Simulation summary

crystal; symmetry; system; method; remark; result; measured
CaPtSi; #129; -; GAM; -; cell volume per atom 20.5 Å^3/atom; -
Al5N2As3; #160; -; r²SCAN; without LO-TO splitting; highest optical phonon frequency at Γ 697 cm-1; -
Ti2AgCu; P4mm; -; PET-MAD-S 1.6 (machine-learned potential); -; "elastic constant C44 86.85 GPa; isotropic Poisson ratio (VRH) 0.303; polycrystalline longitudinal elastic wave velocity v_l 5.151 km/s; polycrystalline shear wave velocity 2.736 km/s; elastic-constant Debye temperature T_D 364.4 K"; -
Ca3Pd6Sn2Pb; C2/m; -; GGA-PBEsol; -; "mean separation ⟨d⟩ between tin and its 6 closest neighbors 2.711 Å; mean separation ⟨d⟩ between lead and its 6 closest neighbors 2.769 Å"; -
SrZn2F6; #12; -1.2% equibiaxial strain in (001); r²SCAN; -; total (electronic + ionic) dielectric constant 7.5; -
D022 VPt3; -; -; HSEsol; -; "electronic density of states near the Fermi level (within about 0.2 eV) 0.544 states/eV per atom; spin polarization near E_F 54.73 %; highest spin magnetic moment among all atomic sites 1.761 Bohr magnetons"; VPt3 (phase not stated): ordered moment = 1 μB (for V, 1.7 K, atomically ordered)
chalcopyrite CdSnAs2; -; ε_[110] = +2%, uniaxial; HISS; doubtful: the k-mesh, or the interpolation on it, may be too coarse; "E(ε) − E(0) 3.228 meV atom⁻¹; uniaxial stress (tension positive) 1.747 GPa"; -
TaW5Rh2; #115; -; rVV10; -; electronic density of states near the Fermi level (within about 0.2 eV) 1.163 states/eV per atom; -
rhombohedral double perovskite Ba2BiTaO6; -; -; DSH; -; calculated band gap 4.33 eV; Ba2BiTaO6 (R-3): band gap = 3.2 eV (film, 40 nm, optical absorption)
CsLi2SeCl; #107; -; RS-DDH; -; calculated direct band gap 5.175 eV; -
SiGe9; #119; ε_[110] = -0.8%, uniaxial; GFN1-xTB (tight binding); without LO-TO splitting; highest optical phonon frequency at Γ 313 cm-1; -
Sc2CuO4; #130; -; GGA-PBEsol; not the ground state; total magnetic moment per atom 0.14 Bohr magnetons per atom; -